{"formula": "PdBaO3", "sg": "P6_322, #182", "xc": "SG4", "remark": "without LO-TO splitting", "maximum zone-center phonon frequency (no LO-TO splitting) [cm⁻¹]": 604}
{"formula": "InLa2Si", "sg": "Amm2, #38", "xc": "DFT (r2SCAN)", "calculated VBM–CBM gap [eV]": 0.00}
{"formula": "ThNa2Sb2", "sg": "P-3m1, #164", "xc": "PBEsol+D4+SOC", "ΔEf [eV/atom]": -0.55}
{"formula": "Cs2MgH4", "sg": "I4/mmm", "case": "-2.4% biaxial strain in the (100) plane", "xc": "MACE-MPA-0 (machine-learned potential)", "average volume per atom [Å³/atom]": 18.8, "observed": "unstrained Cs2MgH4 (Pnma): volume 23.59 Å³/atom (diffraction)"}
{"formula": "GaMg2AgTe4", "sg": "I-42m, #121", "xc": "PET-OMat-S (machine-learned potential)", "average volume per atom [Å³/atom]": 33.1}
{"formula": "TaRu5Si4", "sg": "P4/mmm", "case": "at 4 GPa", "xc": "hybrid DFT (HSE06)", "average volume per atom [Å³/atom]": 12.7}
{"formula": "Zn2Cu4Y", "sg": "I4/mmm, #139", "xc": "DFT (r2SCAN)", "ΔEf [eV/atom]": -0.24}
{"formula": "AlZn3Mg2", "sg": "R-3m, #166", "case": "-0.8% (0001) biaxial strain", "xc": "DFT (r2SCAN)", "strain component in the direction normal to (0001) [%]": 0.697}